Calculated properties

Q: What does r²SCAN+rVV10 give for Rb4Pd3Ni3S8 [C2] (-1% biaxial strain in the (001) plane)?
A: The E(ε) − E(0) is 0.764 meV per atom and the direction-averaged in-plane stress σ_ip (positive for tension) is -0.527 GPa.

Task: estimate the GGA-PBEsol result for W2MoSi6 [C222] (-1% biaxial strain in the (001) plane).
Answer: lattice parameter a 4.534 Å, cell parameter along the b axis 7.861 Å, lattice parameter c 6.641 Å, density 8.870 g/cm³, ⟨d_NN⟩ 2.564 Å and min. W–1NN distance 2.578 Å

Q: What does GGA-PBEsol give for CdMgSSe [P3m1]?
A: The theoretical minimum vertical band gap is 1.380 eV.

Q: What does PBE+D3(BJ) give for Ga2TeSe [P-3m1] (+1.5% uniaxial strain along [1-100], other dimensions held)?
A: The lowest q = 0 optical phonon frequency ν_opt (minus sign if imaginary) is 18.62 1/cm.

Task: estimate the DFT-LDA result for InS [C2/m] (+2% biaxial strain in the (010) plane).
Answer: E(ε) − E(0) 5.783 meV per atom and direction-averaged in-plane stress σ_ip (positive for tension) 2.037 GPa

Task: estimate the GGA-PBE result for BaPd2PSb [P4mm] (+2% biaxial strain in the (001) plane).
Answer: N(E) within ~0.2 eV of E_F 0.285 states/eV per atom, E(ε) − E(0) 6.523 meV per atom and direction-averaged in-plane stress σ_ip (positive for tension) 2.246 GPa

Q: What does GGA-PBE give for MgZn5O6 [P3m1]?
A: The cell volume per atom is 12.4 Å³/atom.

Task: estimate the r²SCAN result for Mg5Cu2O7 [C2/m] (remark: doubtful).
Answer: cell volume per atom 9.3 Å³/atom

Task: estimate the PBE+D3(BJ) result for SnPtTe4 [P3m1].
Answer: c33 64.19 GPa, c44 10.23 GPa and ν_VRH 0.350

Q: What does PET-OMat-S (machine-learned potential) give for Hf3AlN [Cmcm] (+2.25% biaxial strain in the (001) plane, other dimensions held)?
A: The E(ε) − E(0) is 17.70 meV per atom and the direction-averaged in-plane stress σ_ip (positive for tension) is 7.047 GPa.

Task: estimate the GGA-PBE result for MgNi4S6 [R-3] (remark: doubtful: it includes the strain energy of another functional's geometry).
Answer: ΔE_f -0.40 eV per atom

Task: estimate the PBE+U result for Ca2Eu2In3Ge4 [C2/m].
Answer: cell volume per atom 25.9 Å³/atom

Task: estimate the r²SCAN result for Nb [Im-3m] (at 12 GPa).
Answer: theoretical VBM–CBM gap 0.00 eV
Experiment gives Nb (Im-3m) at ambient pressure a band gap of 0 eV (a metal, no gap).

Q: What does optB88-vdW give for a 2D slab of HfZrS2Se2 (remark: doubtful)?
A: The electron affinity χ is 5.35 eV.

Q: What does GGA-PBEsol give for BaSrHfTiO6 [Pmmm] (remark: without LO-TO splitting)?
A: The top zone-centre optical mode is 789 1/cm.

Task: estimate the PBE+D3(BJ) result for Hf2TiSnS8 [Cm] (+1.5% biaxial strain in the (100) plane).
Answer: lattice parameter a 13.06 Å, cell parameter along the b axis 3.615 Å, lattice parameter c 12.61 Å, density 5.005 g/cm³, ⟨d_NN⟩ 2.500 Å and min. Ti–1NN distance 2.389 Å

Q: What does PBE+U give for Cs2Fe2As2O9 [P-1]?
A: The ΔE_f is -1.88 eV per atom.

Task: estimate the GGA-PBEsol result for AlTiO3 [Pm-3m] (at 4 GPa).
Answer: N(E) within ~0.2 eV of E_F 0.251 states/eV per atom

Task: estimate the GGA-PBEsol result for Ba2ZrTiO6 [Fm-3m] (-1.2% uniaxial strain along [001]).
Answer: cell volume per atom 13.5 Å³/atom

Q: What does PET-MAD-S 1.6 (machine-learned potential) give for Hf4ZrN5 [I4/mmm] (remark: without LO-TO splitting)?
A: The top zone-centre optical mode is 510 1/cm.

Task: estimate the DFT-LDA result for HfZrSn2O8 [P2] (remark: doubtful).
Answer: harmonic average of the effective mass of holes over crystal directions 1.957 mₑ

Q: What does GGA-PBEsol give for K3TaNb2O9 [Cm] (-2% biaxial strain in the (100) plane) (remark: doubtful)?
A: The harmonic average of the effective mass of holes over crystal directions is 1.500 mₑ.

Task: estimate the GGA-PBEsol result for VTiC2 [P-6m2].
Answer: density 4.641 g/cm³, ⟨d_NN⟩ 2.023 Å, lattice parameter a 3.505 Å, lattice parameter c 4.131 Å and average V-site bond length (5 nearest neighbors) 2.040 Å

Q: What does PBE+D3(BJ) give for HfCl4 [P2/c] (remark: doubtful)?
A: The harmonic average of the effective mass of holes over crystal directions is 1.698 mₑ.

Q: What does DFT-LDA give for Ge2SiN4 [Imma] (+5.4% shear strain between [001] and [100]) (remark: doubtful)?
A: The harmonic average of the effective mass of holes over crystal directions is 0.831 mₑ.

Task: estimate the r²SCAN result for Cd4SeTe3 [P-4m2].
Answer: ΔE_f -0.60 eV per atom

Q: What does GGA-PBEsol give for Sc2InAlN4 [R3m] (+1% biaxial strain in the (0001) plane)?
A: The lattice parameter a is 3.164 Å, the lattice parameter c is 30.44 Å, the density is 5.431 g/cm³, the ⟨d_NN⟩ is 2.198 Å, the min. Sc–1NN distance is 2.217 Å and the longest Sc–X distance (X = first-shell neighbor) is 2.244 Å.

Q: What does GGA-PBEsol give for BaSrHf2O6 [Imm2]?
A: The density is 8.122 g/cm³, the ⟨d_NN⟩ is 2.178 Å, the lattice parameter a is 5.813 Å, the cell parameter along the b axis is 8.185 Å, the lattice parameter c is 5.826 Å and the average Hf-site bond length (6 nearest neighbors) is 2.072 Å.

Task: estimate the PBE+U result for Na6Mn2FeO6 [C2/c].
Answer: ΔE_f -1.63 eV per atom

Q: What does HSE06@PBE give for MgZn2O3 [P3m1] (-3% biaxial strain in the (10-10) plane)?
A: The theoretical VBM–CBM gap is 2.99 eV.
Experiment gives MgZn2O3 (alloy, P63mc) a band gap of 3.99 eV (film, optical transmission).

Task: estimate the GGA-PBEsol result for CsCu2Cl3 [Cmcm] (+3% biaxial strain in the (001) plane) (remark: doubtful).
Answer: harmonic average of the effective mass of holes over crystal directions 3.392 mₑ

Task: estimate the DFT-LDA result for a 2D slab of PbSe (remark: doubtful).
Answer: VBM depth below vacuum 5.14 eV